formula & space group & system & theory & remark & result & observed \\
\hline
RuV2WO10 (ruthenium vanadium tungsten oxide) & Pmn2_1, No. 31 & ε_biax = +3% in the (001) plane & PBEsol & - & calculated band gap 0.0 eV & - \\
GaIn3Se3S & - & nanosheet, ε_biax = -0.75% in plane & HSE06@PBE & - & electron affinity 3.9 eV & - \\
Ti4C3N & Pm-3m, No. 221 & - & PBEsol & - & lattice constant a 4.275 Å; density 5.132 g/cm³; mean distance to the nearest neighbour 2.138 Å & - \\
Co2CS & Pmn2_1, No. 31 & ε_biax = -1.5% in the (010) plane & PBE & - & volume 11 Å³/atom & - \\
ReMo3S4Se4 & P3m1, No. 156 & pressure: 4 GPa & r2SCAN & - & calculated band gap 0.0 eV & - \\
MoSn2S6 (molybdenum tin sulfide) & C2/m, No. 12 & under uniaxial strain of +2% in the [100] direction, other dimensions fixed & rev-vdW-DF2 & - & mean distance to the nearest neighbour 2.492 Å; shortest distance from Sn to its first shell of neighbours 2.563 Å; longest distance from Sn to its first shell of neighbours 2.661 Å & - \\
Zn4Hg2Se3Te3 & P3m1, No. 156 & - & PBEsol & - & lowest optical phonon at the zone centre (negative if imaginary) 18.97 cm⁻¹ & - \\
cubic AlP & - & under uniaxial strain of +3.6% in the [110] direction, other dimensions fixed & PBE & - & hole mass (harmonic mean over directions) 0.336 m_e; energy relative to the unstrained cell 12.35 meV/atom; uniaxial stress, positive in tension 5.132 GPa & - \\
ordered GaP0.5As0.5 & Pmn2_1, No. 31 & - & PBEsol & doubtful & mean electronic relative permittivity 12.07; long-wavelength refractive index (mean over directions) 3.474 & - \\
Ni-In compound Ni2In3 & P-3m1, No. 164 & ε_biax = -1% in the (0001) plane & PET-OMat-S (machine-learned potential) & without LO-TO splitting & highest zone-center phonon 205 cm-1 & - \\
ordered Ta0.5Nb0.5P & P-6m2, No. 187 & - & PBEsol & - & elastic Debye temperature 364.1 K & - \\
wurtzite InSb & - & - & WC & - & lowest optical phonon at the zone centre (negative if imaginary) 28.31 cm⁻¹ & - \\
Ag6NAs & P-6m2, No. 187 & - & PET-OMat-S (machine-learned potential) & - & formation energy 0.5 eV/atom & - \\
chalcopyrite CuAlS2 & I-42d & - & PBE & - & electron effective mass 0.21 m_e & electron mass 0.12 m_e (single crystal, exciton reflectivity analysis) \\
LiRbIBr & R3m, No. 160 & - & r2SCAN+D4 & - & electron effective mass 0.37 m_e & - \\
HfTiRu2O8 & P2/m & +2.4% uniaxial strain along [100] & PET-OMAD-S (machine-learned potential) & - & volume 11 Å³/atom & - \\
ScLaO3 & R3c & - & HSE06 & - & calculated smallest direct gap 6.000 eV & ScLaO3 (Pnma): band gap 6.0 eV (onset of optical conductivity) \\
Ti3C2Ge & P63/mmc & - & PET-MAD-S 1.6 (machine-learned potential) & - & volume 12 Å³/atom & - \\
Pr2NiTiO6 (praseodymium nickel titanium oxide) & Fm-3m, No. 225 & pressure: 8 GPa & r2SCAN & - & magnetic moment 0.6 μB/atom & - \\
HfTe2 (hafnium telluride) & P-3m1, No. 164 & - & SevenNet-0 (machine-learned potential) & - & volume 30 Å³/atom & - \\
Fe3Ge (iron germanide) & Pm-3m, No. 221 & - & PBEsol & - & density of states within about 0.2 eV of the Fermi level 0.770 states/eV per atom; mean Fermi velocity 2.393 10⁵ m/s; spin polarisation near the Fermi level -65.52 %; largest spin moment on one atom 2.107 μB & ordered moment 2.2 μB (for Fe, magnetization and Mossbauer spectroscopy) \\
ordered ZnSe0.5Te0.5 & P3m1, No. 156 & - & PBE+rVV10L & without LO-TO splitting & highest zone-center phonon 204 cm-1 & - \\
Janus PtSSe & P3m1 & - & r2SCAN & - & density of states at the Fermi level 0.089 states/eV per atom & - \\
La2FeAlO6 (lanthanum iron aluminum oxide) & P4/mmm, No. 123 & - & PBEsol & - & density of states within about 0.2 eV of the Fermi level 0.324 states/eV per atom; spin polarisation near the Fermi level -79.96 %; largest spin moment on one atom 1.134 μB & - \\
YSi2TaO8 & I-4m2, No. 119 & - & PBEsol & without LO-TO splitting & highest zone-center phonon 1046 cm-1 & - \\
CdO & Fm-3m & at 6 GPa & PBEsol & - & lattice constant a 4.629 Å; density 8.601 g/cm³; mean distance to the nearest neighbour 2.314 Å; shortest distance from Cd to its first shell of neighbours 2.314 Å; longest distance from Cd to its first shell of neighbours 2.314 Å; change in volume -3.647 % & CdO (Fm-3m) at ambient pressure: a = 4.7 Å; CdO (cubic, Fm-3m) at ambient pressure: density 8150 kg/m³ (298 K) \\
SnTiS2Se2 & P3m1, No. 156 & - & rev-vdW-DF2 & - & volume 23 Å³/atom & - \\
LaAgTa2O7 (lanthanum silver tantalum oxide) & I-4m2, No. 119 & under uniaxial strain of -3% in the [110] direction, other dimensions fixed & optB88-vdW & - & hole mass (harmonic mean over directions) 2.812 m_e & - \\
MgSnTe2 & P4/mmm & - & PBEsol & without LO-TO splitting & highest zone-center phonon 140 cm-1 & - \\
Cu2NI & P-4m2, No. 115 & - & SevenNet-l3i5 (machine-learned potential) & doubtful: it relaxed to a cell whose proportions differ from the given one's by over 8% & elastic constant C11 166.1 GPa; elastic constant C12 58.09 GPa; elastic constant C13 49.46 GPa; elastic constant C33 127.6 GPa; elastic constant C44 -11.39 GPa & - \\
InCuP2Se6 & - & nanosheet, uniaxial ε = +1% along the shortest lattice translation & PBEsol & - & calculated smallest direct gap 0.535 eV & - \\
La-Rh-Li compound La2Rh2Li & P4/mbm, No. 127 & - & r2SCAN & - & formation energy -0.6 eV/atom & - \\